* Rb4CsH5 [R-3m]: r2SCAN lowest zone-center optical phonon frequency (negative if imaginary) 29.59 cm⁻¹, ε_∞ (isotropic average) 2.697, static refractive index n(0) averaged over directions 1.642, optical birefringence (extraordinary minus ordinary) 0.000
* Zr2Sb [I4/mmm]: r2SCAN density of states N(E) averaged over approximately E_F ± 0.4 eV 0.648 states/eV per atom
* Au1 K5 P2 [R-3m, rhombohedral]: PBEsol formation energy per atom -0.4 eV/atom
* ordered LiBeP0.5As0.5 [P-6m2, hexagonal]: PBEsol lowest zone-center optical phonon frequency (negative if imaginary) 97.78 cm⁻¹, ε_∞ (isotropic average) 11.17, static refractive index n(0) averaged over directions 3.342
* Cd2 Hg1 Se3 [Cc, monoclinic], ε_biax = +0.75% in the (001) plane: PBEsol lowest zone-center optical phonon frequency (negative if imaginary) 25.49 cm⁻¹
* CuO (cupric oxide) [P42/mmc, tetragonal]: vdW-DF (remark: without LO-TO splitting) highest optical phonon frequency at Γ 499 cm⁻¹; vs measured: CuO (monoclinic tenorite, C2/c): highest zone-centre phonon = 633.5 cm⁻¹ (powder, in situ Raman)
* ordered Mg0.25Cd0.5Hg0.25Te [P-42m, tetragonal]: r2SCAN volume 35 Å³/atom
* Al1 O6 Sc1 Sr2 [Fm-3m, cubic]: LDA formation energy per atom -3.3 eV/atom